First-principles data

LAK predicts that Pt4Co2Ge3 (Amm2) (+1% biaxial strain in the (001) plane) has a net magnetization of 0.3 μ_B/atom.
WC gives tetragonal Ni3Pt3CoMn (P-4m2, no. 115) (biaxial ε∥ = -0.75%, (001) plane) a net magnetization of 0.0 μ_B/atom.
DFT (PBEsol) gives orthorhombic MnLaSi2 (Cmcm, no. 63) (biaxial ε∥ = +1%, (010) plane) a net magnetization of 0.5 μ_B/atom. When unstrained MnLaSi2 (Cmcm) is measured, the saturation moment per atom is 0.45 μB (powder, 4.2 K, magnetisation extrapolated to infinite field).
LAK gives tetragonal MnCo2Fe3 (P4/mmm, no. 123) (biaxial ε∥ = -3%, (001) plane) a net magnetization of 2.5 μ_B/atom.
DFT (PBEsol) gives orthorhombic VNbO4 (Cmmm, no. 65) (remark: not the ground state) a net magnetization of 0.0 μ_B/atom.
DFT (r2SCAN) gives trigonal VNbS3Te (P3m1, no. 156) a net magnetization of 0.0 μ_B/atom.
WC gives bunsenite (NiO) (remark: not the ground state; doubtful) a net magnetization of 0.8 μ_B/atom.
DFT (PBE) predicts that orthorhombic Al2Pt3Co (Pmma, no. 51) has a net magnetization of 0.0 μ_B/atom.
RPBE gives Heusler MnRh2Sn (Fm-3m) a net magnetization of 1.2 μ_B/atom. Measurements on MnRh2Sn (Fm-3m) find a saturation moment per atom of 0.775 μB (L2_1).
WC gives tetragonal Ni2CoFe2 (I4mm, no. 107) a net magnetization of 1.6 μ_B/atom.
DFT (PBEsol) predicts that trigonal Ir2Co (P-3m1, no. 164) has a net magnetization of 0.5 μ_B/atom.
DFT (r2SCAN) gives BaPbRu2O6 (I-42m) a net magnetization of 0.4 μ_B/atom.
DFT (PBE) predicts that RhCo2Pt3 (P4/mmm) (-0.5% uniaxial strain along [100]) has a net magnetization of 0.8 μ_B/atom.
rev-vdW-DF2 gives MnTiO2Br2 (Pmm2) (-1% uniaxial strain along [100]) a net magnetization of 0.8 μ_B/atom.
DFT (r2SCAN) predicts that hexagonal Zn2FeCs3F9 (P63/mmc, no. 194) has a net magnetization of 0.3 μ_B/atom.
DFT (PBE) predicts that tetragonal AlSnCoRu (P4mm, no. 99) (biaxial ε∥ = -1%, (001) plane) has a net magnetization of 0.1 μ_B/atom.
WC predicts that orthorhombic Ni3Pt3Fe2 (Pmmm, no. 47) has a net magnetization of 1.2 μ_B/atom.
hybrid DFT (HSE06) gives layered double perovskite Co2LaBaO6 (remark: doubtful) a net magnetization of 0.7 μ_B/atom. As measured, it has a saturation moment per atom of 0.4 μB (5 K, SQUID magnetometry).
DFT (r2SCAN) gives CsLi2FeO3 (Pmmn) a net magnetization of 0.0 μ_B/atom.
DFT (r2SCAN) gives monoclinic Nb4Fe2K2O13 (C2/m, no. 12) a net magnetization of 0.4 μ_B/atom.
DFT (r2SCAN) gives monoclinic Cr6Cs2O13 (C2/m, no. 12) a net magnetization of 0.6 μ_B/atom.
PBE+D3(BJ) gives monoclinic VBiSe4 (Cm, no. 8) a net magnetization of 0.0 μ_B/atom.
WC gives tetragonal NbTiO4 (I-4m2, no. 119) (uniaxial strain ε = -0.8% along [110]) a net magnetization of 0.1 μ_B/atom.
PBE+U gives monoclinic Cr2Hf4K2O13 (C2/m, no. 12) a net magnetization of 0.2 μ_B/atom.
DFT (r2SCAN) predicts that Ba2CoMoO6 (Fm-3m) (+1% biaxial strain in the (001) plane) has a net magnetization of 0.3 μ_B/atom.
DFT (PBE) predicts that orthorhombic CoMoP (Pnma, no. 62) has a net magnetization of 0.0 μ_B/atom.
r2SCAN+rVV10 gives orthorhombic CoFe3B4 (Imm2, no. 44) a net magnetization of 0.6 μ_B/atom.
DFT (PBE) predicts that orthorhombic PdPtCo2 (Pmmm, no. 47) has a net magnetization of 1.1 μ_B/atom.
DFT (PBE) predicts that Fe5Co4Ni (Cmmm) (+2.4% biaxial strain in the (001) plane) has a net magnetization of 2.1 μ_B/atom. When unstrained Fe5Co4Ni (alloy, Im-3m) is measured, the saturation moment per atom is 2.126 μB (300 K, VSM saturation at room temperature).
SCAN predicts that FePtNi6 (Pmm2) has a net magnetization of 1.0 μ_B/atom.
TPSS predicts that Co3Fe (Pm-3m) has a net magnetization of 1.9 μ_B/atom.
DFT-LDA predicts that tetragonal Mn4Na4PAs3 (P4mm, no. 99) (biaxial ε∥ = +1.6%, (100) plane) has a net magnetization of 0.0 μ_B/atom.